Computed values

When WZ GaAs (+1.5% biaxial strain in the (0001) plane) is calculated with HSE06, the calculated minimum direct band gap is 0.870 eV. As measured, unstrained GaAs (zincblende, F-43m) has a band gap of 1.42 eV (297 K, earlier measurement quoted from literature).

We ran PET-OMat-S (machine-learned potential) on Fe2 Mn1 Pt9 (P4/mmm) and found that its lowest zone-centre optic mode frequency (negative when imaginary) is 58.29 cm^-1.

We ran HSE06@PBE on O5 Sn1 W1 (I4mm) and found that its calculated minimum direct band gap is 4.252 eV.

We ran PBE+U on Ge2 Li2 Mn2 O7 (Ama2) and found that its E_form is -2.13 eV/atom.

We ran PBE on ordered Si0.5Ge0.5O2 (P1) (at 4 GPa) and found that its calculated minimum direct band gap is 4.346 eV.

We ran HSE06@PBE on a freestanding sheet of ordered In0.5Ga0.5S0.25Se0.75 (+4.8% biaxial strain in its plane) (remark: doubtful) and found that its ionization energy is 6.25 eV.

When Pb2STe (Pm) is calculated with PBE, the density ρ is 7.178 g/cc, the avg. NN distance r_NN is 2.907 angstrom, the cell parameter a is 4.621 angstrom, the unit-cell parameter b is 4.436 angstrom, the lattice constant c is 6.481 angstrom and the β angle of the conventional unit cell is 91.81 °.

We ran PBEsol on Co3 Fe1 Mn1 Ni3 (P4mm) (+3% uniaxial strain along [001]) and found that its density of states N(E) averaged over approximately E_F ± 0.2 eV is 1.248 states/eV per atom, its spin polarization ratio near the Fermi energy is -5.00 %, its maximum local spin moment is 2.655 μB, its strain energy is 4.732 meV atom⁻¹ and its axial stress under uniaxial loading (tensile positive) is 4.566 GPa.

We ran PBE on B6 Ba2 Cd1 O12 (R-3) (on the lattice of Ba2MgB6O12) and found that its calculated bandgap is 4.57 eV. Experiment gives unstrained B6 Ba2 Cd1 O12 (R-3) a band gap of 4.59 eV (powder, UV-vis-NIR diffuse reflectance).

We ran LDA on Ti3C2Si MAX phase and found that its density of states N(E) averaged over approximately E_F ± 0.4 eV is 0.316 states/eV per atom.

When Pd3RuGe2Si2 (Pm) is calculated with AM05, the E_form is -0.54 eV/atom.

We ran r2SCAN on ordered Sn0.25Si0.75 (P3m1) (-0.8% biaxial strain in the (0001) plane) (remark: doubtful: so small a gap may close between the k-points) and found that its calculated bandgap is 0.10 eV.

When In1 N4 Sc2 Y1 (I-4m2) is calculated with PBE, the directional harmonic mean hole mass ⟨1/m_h*⟩⁻¹ is 0.406 m_0.

We ran PBEsol on a freestanding sheet of Hf1 Se2 (+0.5% biaxial strain in its plane) and found that its ionization energy is 6.36 eV.

When SrPbF4 (P4/mmm) (on the lattice of SrCaF4) is calculated with PBEsol, the lowest zone-centre optic mode frequency (negative when imaginary) is 95.67 cm^-1.

We ran PBEsol on Zn4S3Se (P3m1) (+1.5% biaxial strain in the (0001) plane) and found that its mean atomic volume is 20.4 A^3/atom.

We ran LDA on Na2HgSiO4 (C2221) (remark: doubtful: it includes the strain energy of another functional's geometry) and found that its E_form is -2.21 eV/atom.

When Mo2SSe2Te (P3m1) (-1.5% biaxial strain in the (0001) plane) is calculated with PET-MAD-S 1.6+D3(BJ) (machine-learned potential), the strain energy is 5.479 meV atom⁻¹ and the ⟨σ_∥⟩ (tension positive) is -2.885 GPa.

When Hf1 O4 W1 (Pc) (+3% uniaxial strain along [001]) is calculated with PBEsol, the mean atomic volume is 10.9 A^3/atom.

We ran PET-OMAD-S (machine-learned potential) on B2AsN (P-4m2) and found that its lowest zone-centre optic mode frequency (negative when imaginary) is 297.8 cm^-1.

When Ag1 Al1 Cu2 (P2/m) is calculated with SevenNet-l3i5 (machine-learned potential) (remark: without LO-TO splitting), the maximum zone-center phonon frequency (no LO-TO splitting) is 255 cm^-1.

When ordered Na0.5Li0.5LaSn2O6 (Pm) is calculated with MACE-MPA-0 (machine-learned potential), the mean atomic volume is 13.1 A^3/atom.

When ordered In0.75Ga0.25Te (I422) (+1.5% biaxial strain in the (001) plane) is calculated with PET-MAD-S 1.6 (machine-learned potential), the mean atomic volume is 32.9 A^3/atom.

We ran PBEsol on ordered Sr0.5Ca0.5SnO3 (Fm-3m) (at 5 GPa) and found that its calculated bandgap is 1.99 eV.

When Ag1 Al1 Cu1 Pt1 (Pmmm) is calculated with r2SCAN, the mean atomic volume is 14.4 A^3/atom.

We ran r²SCAN+rVV10 on AlBAs2 (P3m1) and found that its density of states N(E) averaged over approximately E_F ± 0.2 eV is 0.290 states/eV per atom.

When In1 N7 Sc5 Y1 (Cm) is calculated with PBE, the mean atomic volume is 12.2 A^3/atom.

We ran BKS (force field) on α-cristobalite SiO2 (P41212) (remark: doubtful) and found that its energy per atom referenced to the C2/c structure is 71.31 meV atom⁻¹.

When Ag3 Pd3 Sn2 (Pmm2) (-2.4% biaxial strain in the (100) plane) is calculated with PBE, the density of states N(E) averaged over approximately E_F ± 0.2 eV is 0.394 states/eV per atom.

We ran LDA on As2 Ga3 P1 (Cc) (+2.25% biaxial strain in the (010) plane, other dimensions held) and found that its calculated minimum direct band gap is 0.429 eV.

We ran HSE06@PBE on ordered In1.5Al0.5O3 (R3) (+1.5% biaxial strain in the (11-20) plane) and found that its calculated bandgap is 3.18 eV.

We ran PBE+D3(BJ) on ordered AgInSe0.5Te1.5 (Pm) (Pm order with 50% unlike pairs) (remark: doubtful: it includes the strain energy of another functional's geometry) and found that its energy relative to the C2 ordering is 55.24 meV atom⁻¹.